crystal; symmetry; system; expt.; theory; remark; result
monoclinic K2AuAgS2; C2/m, #12; -; -; r2SCAN+D3(BJ); doubtful; directionally averaged hole effective mass (harmonic mean) 0.435 m_0
tetragonal MgCdSn2P4; I-4, #82; -; -; PET-OMat-S+D3(BJ) (machine-learned potential); without LO-TO splitting; highest phonon wavenumber at q = 0 (without LO–TO splitting) 371 cm^-1
tetragonal La2InNiB2N2; P-4m2, #115; -; -; DFT (PBEsol); -; DOS within ~0.2 eV of E_F 0.338 states/eV per atom
hexagonal SnSi3; P-6m2, #187; -; -; r2SCAN meta-GGA; without LO-TO splitting; highest phonon wavenumber at q = 0 (without LO–TO splitting) 468 cm^-1
tetragonal Pt4Cu; I4/m, #87; -; -; MACE-MPA-0 (machine-learned potential); -; E_form -0.1 eV atom⁻¹
Ni2Ge; P63/mmc; +2% biaxial strain in the (0001) plane, other dimensions held; -; DFT (PBEsol); -; calculated band gap 0.0 eV
MoAlO4; Cmmm; -; -; DFT (PBEsol); -; E_form -2.4 eV atom⁻¹
YRuRh2C; P4/mmm; -; -; PET-OMat-S (machine-learned potential); -; "VRH shear modulus G 103.0 GPa; polycrystalline Young's modulus (Hill) 263.9 GPa; elastic tensor component C11 330.3 GPa; elastic tensor component C12 122.6 GPa; elastic tensor component C13 133.2 GPa; elastic tensor component C33 370.8 GPa"
orthorhombic SrCu3O4; Cmmm, #65; -1.5% uniaxial deformation along [010], cell otherwise fixed; -; MACE-MPA-0 (machine-learned potential); -; lowest Γ-point phonon frequency excluding acoustic modes (imaginary reported as negative) 86.70 cm^-1
monoclinic In3Al3GaSbAs6; Cm, #8; -; -; r2SCAN meta-GGA; -; electron effective mass m* 0.07 m_0
rhombohedral In2SeS; R3m, #160; -; -; PET-OMAD-S (machine-learned potential); -; "VRH shear modulus G 21.44 GPa; polycrystalline Young's modulus (Hill) 55.38 GPa; elastic tensor component C11 76.25 GPa; elastic tensor component C12 34.62 GPa; elastic tensor component C13 24.13 GPa; elastic tensor component C33 80.21 GPa"
trigonal ZrWS2Te2; P3m1, #156; -; -; HSE06 hybrid DFT; doubtful: it includes the strain energy of another functional's geometry; E_form -0.8 eV atom⁻¹
rhombohedral MgZnSe2; R3m, #160; -; -; MACE-MPA-0 (machine-learned potential); -; B_0 51 GPa
trigonal SrMg2Sb2; P-3m1, #164; -; a = 4.701, c = 7.822 Å (polycrystal, powder X-ray diffraction), density 4.2 g/cm³ (Al2CaSi2 type, X-ray density); r2SCAN meta-GGA; -; "lattice parameter a 4.723 Å; lattice constant c 7.871 Å; density ρ 4.147 g/cc; average nearest-neighbor distance 2.978 Å; mean interatomic distance between strontium and its 6 nearest neighbouring atoms 3.401 Å"
cubic Zr3Te; Pm-3m, #221; -; -; r2SCAN meta-GGA; -; calculated band gap 0.0 eV
orthorhombic Cs2PdPt2Se4; Fmmm, #69; -; -; v2-sregTM; -; directionally averaged hole effective mass (harmonic mean) 1.036 m_0